Q: What does PET-OMAD-S (machine-learned potential) give for RbTaSCl₄ (C2)?
A: The mean atomic volume is 27.2 Å³ per atom.

Q: What does HISS give for RuCuBi₂O₆ (R3) (at 4 GPa) (remark: not the ground state; doubtful)?
A: The mean atomic volume is 12.6 Å³ per atom.

Q: What does MACE-MPA-0 (machine-learned potential) give for rhombohedral bismuth iron oxide (R3c) (biaxially strained by -3% in the (0001) plane)?
A: The mean atomic volume is 12.6 Å³ per atom.
Experiment gives unstrained BiFeO3 (R3c) a volume of 12.36 Å³/atom (296 K, diffraction).

Q: What does SevenNet-0 (machine-learned potential) give for ScCu₂Ga₄ (R-3m) (remark: doubtful: it relaxed to a cell whose proportions differ from the given one's by over 8%)?
A: The mean atomic volume is 16.3 Å³ per atom.

Q: What does DFT (LDA) give for AsSeCl (P3m1) (biaxially strained by -1.5% in the (0001) plane)?
A: The mean atomic volume is 22.2 Å³ per atom.

Task: estimate the r²SCAN+SOC result for scheelite lanthanum orthoniobate (biaxially strained by +0.8% in the (001) plane).
Answer: mean atomic volume 14.3 Å³ per atom
Experiment gives unstrained LaNbO4 (C2/c) a volume of 13.85 Å³/atom (diffraction).

Task: estimate the DFT (r2SCAN) result for Ta₂Nb₂V₂AsP₅ (Cm).
Answer: mean atomic volume 15.3 Å³ per atom

Task: estimate the DFT (PBEsol) result for ScRhSi (P-62m).
Answer: mean atomic volume 15.4 Å³ per atom

Task: estimate the DFT (PBEsol) result for Sc7InO12 (Pm).
Answer: mean atomic volume 10.4 Å³ per atom

Task: estimate the SevenNet-l3i5 (machine-learned potential) result for wurtzite-kesterite CZSiS.
Answer: mean atomic volume 18.4 Å³ per atom
When Cu2ZnSiS4 (Pmn21) is measured, the volume is 18.26 Å³/atom (296 K, diffraction).

Q: What does HISS+SOC give for rock-salt HfC (Fm-3m) (+3% biaxial strain in the (111) plane)?
A: The mean atomic volume is 13.0 Å³ per atom.

Q: What does MACE-MPA-0+D3(BJ) (machine-learned potential) give for ZnPSe₂S (P-1)?
A: The mean atomic volume is 21.6 Å³ per atom.

Q: What does DFT (PBEsol) give for AgSbS₃ (Cmcm)?
A: The mean atomic volume is 21.1 Å³ per atom.

Task: estimate the PET-OMat-S (machine-learned potential) result for In₂Ga₅P₃Bi₄ (R3m).
Answer: mean atomic volume 29.5 Å³ per atom

Task: estimate the GFN1-xTB (tight binding) result for WHfMo₂S₈ (P-6m2) (remark: doubtful: it relaxed to a cell whose proportions differ from the given one's by over 8%).
Answer: mean atomic volume 18.4 Å³ per atom

Q: What does DFT (PBEsol) give for Cd₂Pb₃S₃Se₂ (Imm2)?
A: The mean atomic volume is 31.9 Å³ per atom.